Computed values

Task: estimate the r²SCAN with HSE06 band edges result for the Li_Sr defect in Sr₆ScAl(BO₃)₆ (space group R3̄) (remark: further charges may be stable).
Answer: luminescence band width at 300 K for capture of an electron by the defect with charge 0 0.80 eV

Q: What does r²SCAN+rVV10 give for a (0001) slab of BaPdAs (space group P6̄m2) (terminated by a half layer of Ba, with PdAs beneath)?
A: The work function Φ is 1.33 eV.

Q: What does r2SCAN meta-GGA give for the (111) surface of SrNi2B2 (space group Cmcm) (ending in B over Ni)?
A: The work function Φ is 3.83 eV.

Q: What does r²SCAN+rVV10 give for the neutral Va_S defect in SnSeS (space group P6₃mc) (S-rich conditions)?
A: The change in net magnetic moment is 0.0 Bohr magnetons.

Q: What does r2SCAN meta-GGA give for a disordered solid solution of AgGa(S₁₋ₓSeₓ)₂ (x = 0.75) (space group I4̄2d)?
A: The ΔHf is -0.56 eV per atom.

Q: What does r2SCAN meta-GGA give for the neutral Va_Fe defect in LaFe₂AsN (space group Cmcm) (Fe-rich conditions)?
A: The E_form is 0.20 eV.

Task: estimate the r²SCAN with HSE06 band edges result for the Nb_Te defect in potassium tellurate(IV) (space group P3̄).
Answer: full width at half maximum of the emission band at 300 K for hole capture at charge 0 0.93 eV

Q: What does r2SCAN meta-GGA give for a (110) slab of Sr₂ZnN₂ (space group I4/mmm) (Sr₂ZnN₂-terminated, with Sr₂ZnN₂ beneath, from the bulk band edges)?
A: The ionization potential (IP) is 3.26 eV.

Task: estimate the r²SCAN with HSE06 band edges result for the Tm_Ba defect in pabstite (BaSnSi₃O₉).
Answer: non-4f unpaired-electron count for net charge +1 0.00, non-4f unpaired-electron count for net charge 0 1 and non-4f unpaired-electron count for net charge -1 0.00

Q: What does r2SCAN meta-GGA give for C_O-Zr_Si in α-quartz silicon dioxide (space group P3₂21) (remark: the host may rearrange around C_O–Zr_Si(+1))?
A: The ε(+/0) − Ev is 2.24 eV.

Q: What does r2SCAN meta-GGA give for a disordered solid solution of CuInₓB₁₋ₓSe₂ (x = 0.375) (space group I4̄2d)?
A: The enthalpy of mixing is 54.0 meV atom⁻¹, the interaction parameter Ω is 0.922 eV per shared site, the density is 5.76 g/cc and the relative volume of mixing ΔV_mix/V_Vegard is 0.0 %.

Task: estimate the r²SCAN with HSE06 band edges result for InGa₇O₁₂ (space group P1̄).
Answer: Fermi-level limit for hole doping measured upward from the top of the valence band 0.90 eV

Q: What does r²SCAN with HSE06 band edges give for the Sn_Sr defect in strontium tin oxide (space group Imma) (remark: further charges may be stable; The perfect crystal gains by a distortion that a defect or a carrier set off in another calculation, so it is probably unstable at 0 K, and these numbers are for the undistorted form)?
A: The zero-phonon line for hole capture in charge state 0 is 2.19 eV, the E_rel (h⁺ capture at q = 0) is 1.07 eV, the mean phonon energy of the q → q + 1 hole-capture transition with q = 0 is 44 meV, the lower bound to the Huang-Rhys S factor for hole capture at a centre in charge state 0 is 24.4, the classical barrier for nonradiative hole capture in charge state 0 is 0.30 eV and the PL band maximum ħω_max for radiative capture of a VBM hole in charge state 0 is 1.13 eV.

Q: What does r²SCAN with HSE06 band edges give for the Va_As defect in Ti₂RhIrAs₂ (space group Pm) (Wyckoff site 1b, x = 0.12, y = 0.5, z = 0.88, growth conditions minimizing the defect formation energy) (remark: further charges may be stable)?
A: The formation energy (charge +1, Fermi level at VBM) is 3.13 eV, the formation energy (charge 0, Fermi level at VBM) is 3.76 eV, the formation energy (charge -1, Fermi level at VBM) is 4.64 eV, the formation energy (charge -2, Fermi level at VBM) is 5.64 eV and the formation energy (charge -3, Fermi level at VBM) is 6.92 eV.

Q: What does r²SCAN+rVV10 give for a hole trapped by its own lattice distortion in LiBaAs (space group P6̄m2) (remark: no self-trapped carrier was found)?
A: The self-trapping energy EST is 0.00 eV.

Q: What does r²SCAN+rVV10 give for the (10-1) surface of KLi2(OH)3 (space group P21/m) (ending in H over KH, from the bulk band edges)?
A: The E_vac − E_CBM is -0.84 eV.

Task: estimate the r²SCAN with HSE06 band edges result for interstitial Bi in Bi2Si3O9 (space group P63/m) (in the growth that favours it most) (remark: further charges may be stable).
Answer: formation energy (charge +3, Fermi level at VBM) -4.36 eV, formation energy (charge +2, Fermi level at VBM) -1.75 eV, formation energy (charge +1, Fermi level at VBM) 1.43 eV, formation energy (charge 0, Fermi level at VBM) 5.71 eV, formation energy (charge -1, Fermi level at VBM) 8.85 eV and formation energy (charge -2, Fermi level at VBM) 13.51 eV

Q: What does r2SCAN meta-GGA give for the (001) surface of Ca3Ir3Zn (space group Cmcm) (ending in half a plane of Zn over Ir)?
A: The surface energy is 1.39 J m-2.

Task: estimate the r²SCAN with HSE06 band edges result for Si on P's site in BaP10 (space group Cmc21) (site 4a at 0 0.41 0.22).
Answer: ZPL (e⁻ capture at q = 0) 1.01 eV, Franck–Condon relaxation energy on electron trapping by the 0 charge state 0.39 eV, average phonon energy ⟨ħω⟩ for electron trapping at a defect of charge 0 25 meV, lower-bound estimate of the Huang–Rhys parameter S for electron trapping in charge state 0 15.7, classical barrier for nonradiative electron capture in the 0 charge state 0.24 eV and peak photon energy emitted if electron capture by the 0 charge state is radiative 0.61 eV

When BiO2 (C2/c) is measured, the volume is 13.98 Å³/atom (diffraction).
Q: What does r2SCAN meta-GGA give for bismuth tetroxide (space group C2/c)?
A: The volume is 14.3 Å³/atom.

Q: What does r2SCAN meta-GGA give for a (101̄0) slab of DyPdZn (space group P6̄2m) (terminated by a half layer of Zn, with DyPdZn beneath)?
A: The work function Φ is 3.67 eV.

Task: estimate the r2SCAN meta-GGA result for a (001) slab of Sr₃CaCu₄O₈ (space group Pmmm) (SrO-terminated, with CuO, SrO, CuO and CaO beneath).
Answer: work function Φ 2.51 eV

Q: What does r2SCAN meta-GGA give for a (001) slab of BaMnGe (space group P4/nmm) (Ba-terminated, with Ge beneath)?
A: The work function Φ is 1.83 eV.

Task: estimate the r²SCAN with HSE06 band edges result for interstitial Pd in zinc-blende GaAs (space group F-43m) (in the growth that favours it most) (remark: further charges may be stable).
Answer: formation energy with the Fermi level at midgap 2.06 eV